Computed values

Ca4AsS2Cl (space group I4/mmm), P_{As} defect, substituted fraction x = 1/4
functional: HSE06
computed width of the largest electronic gap close to EF: 2.274 eV
computed HOMO-LUMO gap: 2.274 eV

RbPO2H2 (space group Pnma), Se_{O} defect, substituted fraction x = 1/16
functional: HSE06
remark: doubtful: the cell isn't fully relaxed
computed width of the largest electronic gap close to EF: 5.407 eV
computed HOMO-LUMO gap: 5.407 eV

In2AlP3 (space group P3m1), Cd substituting for In (site 3 of 4), 1 in 16
functional: HSE06
computed width of the largest electronic gap close to EF: 1.769 eV
computed HOMO-LUMO gap: 0.000 eV

anti-Ruddlesden–Popper Bi2Ca4O, Cl_{O} defect, substituted fraction x = 1/5
functional: TASK
computed width of the largest electronic gap close to EF: 2.014 eV
computed HOMO-LUMO gap: 0.000 eV

Pb6S4SeTe (space group Cm), neutral V_{Pb} defect (next to 1 S, 2 Se and 2 Te), simulation box of 36 atoms
functional: HSE06
computed width of the largest electronic gap close to EF: 1.321 eV
computed HOMO-LUMO gap: 1.321 eV

BPSe4 (space group P222)
functional: TM
computed width of the largest electronic gap close to EF: 1.598 eV
computed HOMO-LUMO gap: 1.598 eV

CdMgS2 (space group P-4m2), Cu_{Mg} defect, substituted fraction x = 1/8
functional: HSE06
computed width of the largest electronic gap close to EF: 1.453 eV
computed HOMO-LUMO gap: 1.383 eV
total spin magnetic moment of the cell: 1 Bohr magnetons
maximum site-projected spin moment: 0.573 Bohr magnetons

ZnGeO3 ilmenite, Na_{Ge} defect, substituted fraction x = 1/8
functional: PBEsol
computed width of the largest electronic gap close to EF: 1.992 eV
computed HOMO-LUMO gap: 0.025 eV

Mo2S3Se (space group R3m), P substituting for Se (site 1 of 2), 1 in 6
functional: r2SCAN0
remark: doubtful: the run may have ended in a false, metastable or unconverged electronic or spin state
computed width of the largest electronic gap close to EF: 0.598 eV
computed HOMO-LUMO gap: 0.000 eV
total spin magnetic moment of the cell: 0.500 Bohr magnetons
maximum site-projected spin moment: 0.145 Bohr magnetons
experiment: Mo2S3Se (alloy, P63/mmc): optical gap 1.79 eV (1 layer, photoluminescence)

HgCdSeTe (space group Cm)
functional: HSE06
computed width of the largest electronic gap close to EF: 0.491 eV
computed HOMO-LUMO gap: 0.491 eV

Na2H4AlO4Cl (space group P4/nmm), neutral V_{Cl} defect, simulation box of 48 atoms
functional: HSE06
computed width of the largest electronic gap close to EF: 4.684 eV
computed HOMO-LUMO gap: 0.635 eV
total spin magnetic moment of the cell: 1 Bohr magnetons
maximum site-projected spin moment: 0.029 Bohr magnetons

cotunnite HfO2, Na_{Hf} defect, substituted fraction x = 1/8
functional: r2SCAN
computed width of the largest electronic gap close to EF: 3.493 eV
computed HOMO-LUMO gap: 0.267 eV
experiment: undoped HfO2 (phase not stated): band gap 5.8 eV (approximate)

Al4BaSe7 (space group Pc)
functional: DD-r2SCANH
computed width of the largest electronic gap close to EF: 4.054 eV
computed HOMO-LUMO gap: 4.054 eV

rutile SnO2 (space group P42/mnm), Lu_{Sn} defect, substituted fraction x = 1/8
functional: r2SCANh
remark: doubtful: the moment doesn't fit the electron count, so bands are partly filled on this k-mesh
computed width of the largest electronic gap close to EF: 2.554 eV
computed HOMO-LUMO gap: 0.000 eV
total spin magnetic moment of the cell: 0.750 Bohr magnetons
maximum site-projected spin moment: 0.160 Bohr magnetons
experiment: undoped SnO2 (rutile, P42/mnm): band gap 3.6 eV (single crystal)

ullmannite-type BiIrSe, Te_{Bi} defect, substituted fraction x = 1/8
functional: HSE06
computed width of the largest electronic gap close to EF: 0.997 eV
computed HOMO-LUMO gap: 0.000 eV

SnHf2S5Se (space group P3m1)
functional: HSE06+D3(BJ)
computed width of the largest electronic gap close to EF: 1.279 eV
computed HOMO-LUMO gap: 1.279 eV

Ca2AsH (space group Cmcm)
functional: HSE06
computed width of the largest electronic gap close to EF: 1.780 eV
computed HOMO-LUMO gap: 1.780 eV

Ga6PSb5 (space group P3m1), neutral Sb_{i} defect, simulation box of 36 atoms
functional: HSE06
computed width of the largest electronic gap close to EF: 0.493 eV
computed HOMO-LUMO gap: 0.000 eV

hexagonal elpasolite GaNaCs2F6, Hg_{Na} defect, substituted fraction x = 1/4
functional: HSE06
computed width of the largest electronic gap close to EF: 3.239 eV
computed HOMO-LUMO gap: 1.118 eV
total spin magnetic moment of the cell: 1 Bohr magnetons
maximum site-projected spin moment: 0.397 Bohr magnetons

VLuO4 (space group Cmcm), Ta_{V} defect, substituted fraction x = 1/6
functional: r2SCAN
computed width of the largest electronic gap close to EF: 3.705 eV
computed HOMO-LUMO gap: 3.705 eV
experiment: undoped VLuO4 (I41/amd): band gap 3.8 eV (single crystal)

Sr3Ga3Ge2TaO14 (space group P321), Al_{Ge} defect, substituted fraction x = 1/4
functional: r2SCAN
computed width of the largest electronic gap close to EF: 4.304 eV
computed HOMO-LUMO gap: 0.000 eV

InSb5Te9 (space group P3m1)
functional: MN15
computed width of the largest electronic gap close to EF: 1.289 eV
computed HOMO-LUMO gap: 1.289 eV

AlB5N6 (space group P3m1), Ga_{B} defect (site 5 of 5), doped with 5% gallium
functional: GFN1-xTB (tight binding)
remark: doubtful
computed width of the largest electronic gap close to EF: 0.690 eV

chalcopyrite AlAgTe2, As_{Te} defect, substituted fraction x = 1/16
functional: HSE12
computed width of the largest electronic gap close to EF: 1.595 eV
computed HOMO-LUMO gap: 0.717 eV
total spin magnetic moment of the cell: 1 Bohr magnetons
maximum site-projected spin moment: 0.325 Bohr magnetons
experiment: undoped AlAgTe2 (chalcopyrite, I-42d): band gap 2.27 eV (direct)

Ga2Se2Te (space group I41md), Na_{Ga} defect, substituted fraction x = 1/12
functional: HSE06
computed width of the largest electronic gap close to EF: 1.501 eV
computed HOMO-LUMO gap: 1.501 eV

wurtz-kesterite ZnCu2SiS4, Bi_{Si} defect, substituted fraction x = 1/4
functional: HSE06
computed width of the largest electronic gap close to EF: 1.925 eV
computed HOMO-LUMO gap: 0.615 eV
total spin magnetic moment of the cell: 1 Bohr magnetons
maximum site-projected spin moment: 0.158 Bohr magnetons
experiment: undoped ZnCu2SiS4 (orthorhombic, wurtzite-derived, Pmn21): band gap 2.94 eV

α-SnS, Ir_{Sn} defect, substituted fraction x = 1/16
functional: SCAN+rVV10
computed width of the largest electronic gap close to EF: 0.314 eV
computed HOMO-LUMO gap: 0.314 eV
experiment: undoped SnS (Pnma): band gap 1.1 eV

HgCd6Te7 (space group R3m), neutral Cd_{Te} defect (site 2 of 7), simulation box of 42 atoms
functional: vdW-DF-cx
remark: doubtful
computed width of the largest electronic gap close to EF: 0.459 eV

KLaIn2Cl6 (space group R3), neutral H interstitial, 30-atom cell
functional: r2SCAN+rVV10
computed width of the largest electronic gap close to EF: 1.831 eV
computed HOMO-LUMO gap: 1.074 eV

beta-FeSO4, Al_{Fe} defect, substituted fraction x = 1/8
functional: PBEsol0
remark: doubtful
computed width of the largest electronic gap close to EF: 2.208 eV

HfTi2GeO8 (space group Pm), neutral Hf-on-Ti antisite (site 1 of 2), 24-atom cell
functional: DD-RSH-CAM
computed width of the largest electronic gap close to EF: 6.928 eV
computed HOMO-LUMO gap: 6.928 eV

Na6OTe2 (space group P-3m1), neutral Cu_{i} defect, simulation box of 27 atoms
functional: RS-DDH
remark: doubtful: the moment doesn't fit the electron count, so bands are partly filled on this k-mesh
computed width of the largest electronic gap close to EF: 1.814 eV
computed HOMO-LUMO gap: 0.000 eV
total spin magnetic moment of the cell: 0.750 Bohr magnetons
maximum site-projected spin moment: 0.038 Bohr magnetons